1. Mg2WO5 (space group Cmcm, #63): HSE06 calculated least direct gap 4.29 eV, calculated band gap with spin-orbit coupling 3.88 eV
2. GaSbTe (space group Pnma, #62): HSE06 calculated least direct gap 1.09 eV
3. caesium difluorophosphate (space group Pnma, #62): HSE06 calculated least direct gap 7.28 eV
4. Ag2Mn2Fe(PO4)3 (space group C2, #5): r2SCAN+U calculated least direct gap 0.98 eV
5. Rb2AlH5 (space group P4/mmm): HSE06 calculated least direct gap 3.70 eV
6. Li2AgAsS4 (space group I-42m, #121): HSE06 calculated least direct gap 2.96 eV
7. Cs2ZrBi2 (space group Ibam, #72): r2SCAN calculated least direct gap 0.54 eV
8. Be2GeSiP4 (space group I-4, #82): HSE06 calculated least direct gap 1.92 eV
9. Cu2NiTeO6 (space group Ibca, #73): r2SCAN+U calculated least direct gap 1.88 eV
10. Na2MgCl4 (space group Pbam, #55): HSE06 calculated least direct gap 6.41 eV
11. Cu2TeS (space group Pca21, #29): HSE06 calculated least direct gap 0.81 eV
12. KBi5S8 (space group C2/m, #12): HSE06 calculated least direct gap 1.73 eV, density 5.48 g/cm³, energy above competing phases 46 meV/atom
13. Sr5Ca3Si4 (space group Pm, #6): HSE06 calculated least direct gap 0.82 eV
14. SiTeS (space group P21/c, #14): HSE06 calculated least direct gap 2.89 eV
15. Ruddlesden-Popper SrSm2Al2O7: HSE06 (remark: 4f levels left out) calculated least direct gap 5.41 eV
16. FeSi-type RuSi (space group P213): HSE06 calculated least direct gap 0.83 eV, density 8.35 g/cm³, energy above competing phases -105 meV/atom [observed: band gap = 0.26 eV (electrical transport), density = 8.25 g/cm³ (FeSi type)]
17. InSb3Se6 (space group P21/m, #11): HSE06 calculated least direct gap 0.64 eV
18. AlSiTe (space group R-3m, #166): HSE06 calculated least direct gap 1.98 eV
19. LiAlTe2 (space group I-42d): HSE06 calculated least direct gap 3.13 eV
20. C2H7B7P2ICl (space group P21/c, #14): HSE06 calculated least direct gap 4.39 eV
21. Ba2BN2Br (space group R-3m, #166): HSE06 calculated least direct gap 3.99 eV
22. Cu2GaAlTe4 (space group I-4): HSE06 calculated least direct gap 1.66 eV [observed: Cu2GaAlTe4 (alloy, I-42d): band gap = 1.42 eV (nanostructure)]
23. K10Co4O9 (space group P1, #1): HSE06 calculated least direct gap 2.96 eV
24. Rb3Ca2Cl7 (space group I4/mmm, #139): HSE06 calculated least direct gap 6.42 eV
25. tetragonal lithium indate: r2SCAN calculated least direct gap 3.21 eV
26. Zn2AlO2N (space group Cmc21, #36): HSE06 calculated least direct gap 3.31 eV
27. stannite CuZn2GaSe4 (space group I-42m): HSE06 calculated least direct gap 1.80 eV
28. Li2B2Se5 (space group C2/c, #15): HSE06+D3 calculated least direct gap 2.69 eV, density 4.59 g/cm³, energy above competing phases -29 meV/atom
29. ZnRhF6 (space group R-3, #148): HSE06 calculated least direct gap 2.24 eV
30. LiCrS2 (space group P-3m1, #164): HSE06 calculated least direct gap 2.77 eV
31. CuAlSeS (space group I212121, #24): HSE06 calculated least direct gap 2.63 eV
32. Cu2NiSiO5 (space group C2/m, #12): HSE06 calculated least direct gap 3.60 eV